First-principles data

| Formula | Symmetry | System | Functional | Remark | Result | expt. |
|---|---|---|---|---|---|---|
| GeSiN2O | P21 | - | PBE0@PBE | - | theoretical minimum direct energy gap 5.913 eV | - |
| SnSiO4 | P21 | Ga substituting for Sn, 1 in 4 | revTPSS | - | net spin magnetic moment per cell 1 μ_B; highest spin moment of any atom 0.414 μ_B | - |
| ordered In0.5Al0.5P | Cm | - | HSE06@PBE | - | theoretical band gap Eg 2.28 eV | In0.5Al0.5P (zincblende random alloy, F-43m): smallest direct gap 2.6 eV (film, low-temperature optical absorption) |
| L12 LaPb3 | Pm-3m | (111) surface, 11.5 Å film | revPBE | doubtful | mean density of states in a window of roughly ±0.2 eV centred on EF 0.798 states/eV per atom | - |
| α-cristobalite-like carbon dioxide | P41212 | (100)-oriented surface, 6.0 Å slab | PBE0@PBE | - | theoretical band gap Eg 7.66 eV | - |
| SSeTi | P3m1 | Se_i⁰, 27-atom supercell, referenced to the pure elements | LDA | - | formation energy 2.58 eV | - |
| Al2Cd3O8Sn | Cm | - | MACE-MPA-0 (machine-learned potential) | - | E_f -1.96 eV per atom | - |
| Ge2PbSi | P-4m2 | - | PET-OMat-S (machine-learned potential) | - | volume per atom 27.1 Å³ per atom | - |
| AuCu | P-6m2 | neutral Cu vacancy, 36-atom cell | PBE | doubtful | mean density of states in a window of roughly ±0.4 eV centred on EF 0.316 states/eV per atom | - |
| zirconium oxide | - | (001)-oriented slab, roughly 8 angstroms thick | PBEsol | - | unit-cell parameter a 3.656 angstrom; b 3.656 angstrom; average nearest-neighbor distance 1.987 angstrom; distance between the outermost atomic planes 7.164 angstrom | - |
| AlCo2Nb | P4/mmm | (110)-oriented surface, 5.9 Å slab | r2SCAN | doubtful: it includes the strain energy of another functional's geometry | specific surface energy 2.50 J/m2 | - |
| CGePb2 | R3m | - | PBE | - | volume per atom 26.1 Å³ per atom | - |
| ordered Mg0.5Zn0.5SnO3 | R3 | V_O⁰ (site 1 of 2), 40-atom supercell, referenced to the pure elements | PBEsol | - | formation energy 3.86 eV | - |
| cubic CsPbBr3 | Pm-3m | - | MACE-MPA-0+D3(BJ) (machine-learned potential) | - | volume per atom 41.9 Å³ per atom | volume 40.45 Å³/atom (diffraction) |
| S6TaV2 | - | atomically thin sheet | PBEsol | - | work function φ 5.96 eV | - |
| SnSi3 | Cm | - | GFN1-xTB (tight binding) | - | volume per atom 24.1 Å³ per atom | - |
| CsCl-type IrGa | Pm-3m | neutral C interstitial, 32-atom cell | PBEsol | - | displacement d_max of the most displaced host atom 0.316 angstrom | - |
| ordered Mg0.5Hg0.25Zn0.25O | Pmmm | ε_biaxial = +1%, strain plane (100) | PBEsol | - | unit-cell parameter a 4.422 angstrom; b 4.504 angstrom; c lattice constant 4.522 angstrom | - |
| PtSiTi | Pnma | (010)-oriented surface, 3.8 Å slab | optB88-vdW | - | theoretical band gap Eg 0.00 eV | - |
| iron | Fm-3m | (111)-oriented surface, 21.6 Å slab | PBEsol | doubtful | average nearest-neighbor distance 2.381 angstrom; slab thickness between the outermost nuclei 19.52 angstrom; minimum interatomic distance 2.338 angstrom | - |
| half-Heusler NiMnSb | F-43m | Cu substituting for Ni, 25% Cu | PW91 | - | mean density of states in a window of roughly ±0.4 eV centred on EF 0.268 states/eV per atom; net spin magnetic moment per cell 17 μ_B; highest spin moment of any atom 4.019 μ_B | - |
| CdSiBi2 | I-42d | (110) surface, 6.9 Å film | HSEsol | - | E_vac − E_VBM 4.71 eV | - |
| rock-salt magnesia | - | N_O, substituted fraction x = 1/16 | PBEsol | - | theoretical widest band gap in the vicinity of the Fermi level 3.928 eV; theoretical occupied-unoccupied gap 0.000 eV | undoped MgO (Fm-3m): band gap 7.77 eV (reflectance) |
| Hf6C5 | C2/m | - | PET-MAD-S 1.6 (machine-learned potential) | - | lowest zone-center optical phonon frequency (negative if imaginary) 123.7 cm-1 | - |
| ordered Hf0.5Zr0.5O2 | P21/m | V_O⁰ (site 4 of 4), 24-atom supercell, referenced to the pure elements | PBEsol | - | formation energy 6.05 eV | - |
| Cl6CsSnTl | F-43m | - | r2SCAN | doubtful: it includes the strain energy of another functional's geometry | energy relative to the composition-weighted average of Tl2SnCl6 and Cs2SnCl6 in their Fm-3m forms 6.024 meV atom⁻¹ | - |
| Sc4AlN5 | C2/m | - | PBE | doubtful: the gap is so narrow that the bands may be inverted | electron band mass 0.26 m_e | - |
| ClInS4Sb2 | C2/m | - | r2SCAN+D3(BJ) | - | average interlayer spacing 5.715 angstrom | - |
| C54-titanium disilicide | - | - | LDA | doubtful: it includes the strain energy of another functional's geometry | E_f -0.61 eV per atom | formation enthalpy -170.9 kJ/mol (powder, high-temperature calorimetry) |
| tantalum hemicarbide | - | (10-10)-oriented slab, roughly 8 Å in thickness, outermost Ta sites occupied by Nb | PBEsol | - | mean density of states in a window of roughly ±0.2 eV centred on EF 0.780 states/eV per atom | - |
| Cs2TiBrCl5 | I4mm | - | LDA | - | reciprocal of the direction-averaged inverse hole effective mass 0.993 m_e | - |
| tin(IV) sulfide | Fd-3m | (001)-oriented surface, 7.8 Å slab | PBEsol | - | electron affinity 5.00 eV | SnS2 (2H polytype, hexagonal layered, P-3m1): electron affinity 4.16 eV (single crystal, (001) face, 300 K, IPES and XPS secondary electron cut-off) |